Task: estimate the r²SCAN result for the Ni₄PdPt (1 1 1) surface in Amm2, no. 38.
Answer: γ_surf 2.02 J m⁻²

Q: What does r²SCAN give for Ta7Si in P2/m?
A: The net magnetization is 0.00 μB per atom.

Q: What does PET-MAD, harmonic, on a structure that the potential relaxed and DFT didn't give for NbCu4 in Pmma?
A: The lowest Γ-point optical phonon frequency from a machine-learned potential (negative if imaginary) is 8 cm^-1, the ω_max(Γ) (MLIP, no LO-TO splitting) is 276 cm^-1, the lowest cell-doubling zone-boundary phonon frequency (MLIP, imaginary modes shown as negative) is 3 cm^-1, the wavenumber of the largest imaginary mode from a machine-learned force field (written as negative, 0 if absent) is 0 cm^-1, the highest phonon frequency from a machine-learned interatomic potential is 292 cm^-1 and the average vibrational frequency calculated with a machine-learned force field is 172 cm^-1.

Q: What does r2SCAN+rVV10 give for Si₂O₃NH in R3m, no. 160?
A: The net magnetization is 0.00 μB per atom.

Task: estimate the r²SCAN result for the (201) surface of Mo3Mn in P4/mmm.
Answer: γ_surf 2.85 J m⁻²

Q: What does r2SCAN, harmonic give for BaC2 in R-3m?
A: The lowest Γ-point optical phonon frequency (r2SCAN, negative if imaginary) is 157 cm^-1, the r2SCAN wavenumber of the highest optical mode at Γ excluding the non-analytical term is 1872 cm^-1, the lowest r2SCAN vibrational frequency among modes that double the unit cell (negative for an imaginary mode) is 42 cm^-1, the r2SCAN most negative phonon frequency (0 if no imaginary modes) is 0 cm^-1, the r²SCAN maximum phonon frequency ω_max is 1878 cm^-1 and the mean vibrational frequency from the r²SCAN functional is 364 cm^-1.
Experiment gives BaC2 (I4/mmm) a highest zone-centre phonon of 1832 cm⁻¹ (powder).

Task: estimate the r2SCAN+rVV10 result for Li₅AsO in C2/m, no. 12.
Answer: cell volume per atom 12.2 A^3/atom

Q: What does r2SCAN+rVV10 give for TiSeF₈ in P2₁2₁2₁, no. 19?
A: The E_f is -2.75 eV/atom.

Q: What does r2SCAN+rVV10 give for BiMoO₃ in P1̄, no. 2?
A: The cell volume per atom is 13.2 A^3/atom.

Task: estimate the r2SCANh result for BaTiS₃ in Cc, no. 9.
Answer: calculated band gap 1.22 eV
Experimentally, BaTiS3 (hexagonal, P63cm) has a band gap of 0.3 eV (approximate value).

Q: What does r²SCAN give for Hf₅Ti₂B₂ in P2₁/m, no. 11?
A: The E_f is -0.37 eV/atom.

Task: estimate the r²SCAN result for MgHfTa2N4 in Pmma.
Answer: net magnetization 0.00 μB per atom

Task: estimate the r2SCAN+rVV10 result for MnV₄Te₄ in Cm, no. 8.
Answer: E_f -0.52 eV/atom

Task: estimate the derived from DFT (r2SCAN) result for Cs₂XeF₆ in Cmce, no. 64.
Answer: energy gap Eg of the r²SCAN calculation used as input to G₀W₀ 1.63 eV

Task: estimate the a learned potential, on a structure that the potential relaxed and DFT didn't result for KLi₃Hg₂O₄ in Amm2, no. 38.
Answer: volume of the MLFF-optimized structure without DFT optimization 16.06 A^3/atom, E_f (MLIP energy and geometry, not DFT-relaxed) -1.413 eV/atom and ΔE_MLIP vs. competing phases (MLIP-relaxed, not DFT-relaxed) 53 meV/atom

Q: What does r²SCAN give for Ge₂WO₅ in P2₁/c, no. 14?
A: The cell volume per atom is 12.8 A^3/atom.